According to EAM (force field), tetragonal Ti2TaNi2Al11 [P4mm, tetragonal] has an average volume per atom of 16.0 Å3/atom.
At the PET-OMat-S (machine-learned potential) level, rhombohedral NiFe [R-3m, rhombohedral] shows an average volume per atom of 10.4 Å3/atom. When NiFe (P4/mmm) is measured, the volume is 11.49 Å³/atom (diffraction).
At the SevenNet-0 (machine-learned potential) level, tetragonal TbY2O4Cl [P4/mmm, tetragonal] shows an average volume per atom of 17.3 Å3/atom.
At the SevenNet-0 (machine-learned potential) level, Nd2FeO4 [I4/mmm] shows an average volume per atom of 14.4 Å3/atom.
At the optB88-vdW level, InBSb2 [R3m] shows an average volume per atom of 27.5 Å3/atom.
At the PET-MAD-S 1.6 (machine-learned potential) level, monoclinic CdZn3S3Se [Pm, monoclinic] shows an average volume per atom of 21.7 Å3/atom.
At the r2SCAN level, rhombohedral sodium bismuth sulfide [R-3m, rhombohedral] (uniaxially strained by +2% along [11-20]) shows an average volume per atom of 24.1 Å3/atom.
According to PET-OMAD-S (machine-learned potential), TaAs2 [C2/m] has an average volume per atom of 17.7 Å3/atom.
According to PET-OMAD-S (machine-learned potential), monoclinic GaVC2 [Cm, monoclinic] (biaxially strained by +4.5% in the (001) plane) has an average volume per atom of 12.4 Å3/atom.
According to PET-MAD-S 1.6 (machine-learned potential), cubic ordered Ga0.25Al0.75N [P-43m, cubic] has an average volume per atom of 10.7 Å3/atom.
At the SevenNet-0 (machine-learned potential) level, rhombohedral ordered Sn0.125Ge0.125Si0.75 [R3m, rhombohedral] (biaxially strained by +3.6% in the (0001) plane) shows an average volume per atom of 23.2 Å3/atom.
At the PBEsol level, hexagonal MnMoN2 [P-6m2, hexagonal] (at p = 3 GPa) shows an average volume per atom of 8.9 Å3/atom.
According to PBEsol, NaH [Fm-3m] (+2.4% uniaxial strain along [001]) has an average volume per atom of 14.0 Å3/atom. Measurements on unstrained NaH (Fm-3m) find a volume of 14.53 Å³/atom (diffraction).
According to PBEsol, rhombohedral MgBi2TiO6 [R-3, rhombohedral] (biaxially strained by +3% in the (0001) plane) has an average volume per atom of 12.8 Å3/atom.
According to PET-MAD-S 1.6 (machine-learned potential), rhombohedral AlBN2 [R3m, rhombohedral] (biaxially strained by +1% in the (0001) plane) has an average volume per atom of 8.3 Å3/atom.
According to LDA, c-titanium disulfide has an average volume per atom of 17.8 Å3/atom. In experiments on TiS2 (C2/m), the volume is 39.12 Å³/atom (diffraction).